PET-OMat-S (machine-learned potential) run on HfSi₆Ta₂ (C222) finished: volume = 15 Å³ per atom
GFN1-xTB (tight binding) run on AlB₅P₆ (Cm) (remark: without LO-TO splitting) finished: highest optical phonon frequency at Γ = 766 cm^-1
DFT (PBEsol) run on Au₃Fe (C2/m) finished: net magnetic moment μ = 0.8 Bohr magnetons per atom [experiment: Au3Fe (alloy, Fm-3m): saturation moment per atom 0.725 μB]
PET-OMAD-S (machine-learned potential) run on HfSi₈TaTi₂ (Pm) finished: G_VRH = 91.32 GPa, Young's modulus (Voigt–Reuss–Hill average) = 225.0 GPa, Poisson's ratio (Hill) = 0.232, speed of sound (longitudinal, polycrystalline) = 6.361 km/s, polycrystalline shear wave velocity = 3.759 km/s, θD from the mean sound velocity = 507.8 K